DFT results

[PBEsol] In2AlN3 in Imm2, (010) surface, 20.3 Å film: mean nearest-neighbour distance = 1.975 Å, vertical distance between the film's topmost and bottommost nuclei = 18.45 Å, shortest interatomic contact = 1.876 Å
[PBE+D3(BJ)] S4 Se2 W3 in Cm, 2D form, 2 layers (remark: doubtful): EA = 3.39 eV
[SevenNet-0 (machine-learned potential)] Ba1 Nb1 O3 in Pm-3m: average volume per atom = 14.3 Å3/atom; vs measured: volume 13.18 Å³/atom (diffraction)
[PBEsol] zinc-blende GeC in F-43m: Voigt–Reuss–Hill shear modulus = 151.5 GPa, E_VRH = 357.1 GPa, alloy formation energy referenced to the Fd-3m phases of germanium and carbon = 364.9 meV/atom, νH = 0.178, aggregate compressional wave velocity VP = 8.094 km/s, polycrystalline transverse sound velocity = 5.063 km/s
[MS2] B3 Ga1 In2 N3 P3 in P31m (remark: doubtful: it includes the strain energy of another functional's geometry): ΔEf = -0.26 eV/atom
[PBEsol] wurtzite ZnSe in P63mc, I substituting for Se, 1 in 18: a-axis lattice constant = 4.022 Å, c-axis lattice parameter = 6.574 Å, average distance from the dopant site to its 4 nearest neighbors = 2.782 Å, change in cell volume per atom = 3.105 %
[PBEsol] Al2 Ni1 Ru1 in P4/mmm: a-axis lattice constant = 2.971 Å, c-axis lattice parameter = 5.676 Å, density = 7.082 g/cm^3, mean nearest-neighbour distance = 2.534 Å, shortest interatomic contact = 2.533 Å
[HSE06] SnS2 in I41/amd: calculated largest gap near EF = 2.013 eV, calculated energy separation between the highest filled and lowest empty states = 2.013 eV; vs measured: SnS2 (hexagonal, P-3m1): band gap 2.3 eV